{"formula": "zinc orthostannate", "sg": "P4₁22", "xc": "r2SCAN+rVV10", "B0 [GPa]": 169, "lab value": "Zn2SnO4 (inverse cubic spinel, Fd-3m): bulk modulus 150 GPa (300 K, high-pressure synchrotron powder XRD)"}
{"formula": "wurtzite magnesium telluride", "sg": "P6₃mc", "xc": "HSE06", "static relative permittivity": 7.4, "lab value": "static permittivity 6.1 (β, wurtzite)"}
{"formula": "Al₂SiSe", "sg": "I4̄2d", "xc": "r²SCAN", "max. principal κL (300 K, BTE, r2SCAN) [W/mK]": 18.38}
{"formula": "Sc₃BSb", "sg": "Pm3̄m", "xc": "r²SCAN", "ρ [g/cm³]": 4.48, "formation energy with respect to competing phases [meV/atom]": 59, "cohesive energy [eV atom⁻¹]": 4.90, "density of states at the Fermi level [per eV per atom]": 0.51}
{"formula": "SrBe₃O₄", "sg": "P6̄2c", "case": "temperature: 300, mass of: Sr, mass: 16.0", "xc": "Boltzmann equation in r2SCAN, with Sr's mass set to 16", "relative coherence contribution to the lattice thermal conductivity at 300 K (BTE, r2SCAN, one element's mass changed) [%]": 4.92, "r2SCAN BTE 4ph share of heat-carrying phonon scattering at T = 300 K with mass substitution on one element [%]": 8.0, "mean free path above which phonons carry half of the heat at 300 K (Boltzmann transport equation, r²SCAN, altered mass for one element) [nm]": 13.1, "a-axis lattice thermal conductivity κ_lat at 300 K with mass substitution on one element (r2SCAN, phonon BTE) [W/mK]": 12.11, "b-axis lattice thermal conductivity at 300 K (BTE, r2SCAN) with the atomic mass of one element changed [W/mK]": 12.11, "κph ∥ c (300 K, phonon BTE, DFT-r2SCAN, modified mass for one element) [W/mK]": 11.63}
{"formula": "Lu₃Pt₄", "sg": "R3̄", "xc": "isotropic Eliashberg theory in r2SCAN", "isotropic Eliashberg Tc (r2SCAN) [K]": 0.0}
{"formula": "Na2MgSn2S6", "sg": "C2/m", "xc": "r2SCAN+rVV10", "ρ [g/cm³]": 3.47, "formation energy with respect to competing phases [meV/atom]": -13, "cohesive energy [eV atom⁻¹]": 3.72}
{"formula": "Sb₄O₅I₂", "sg": "P2₁/c", "xc": "r2SCAN+D4", "modulus of rigidity (G) [GPa]": 18, "Young's modulus [GPa]": 47}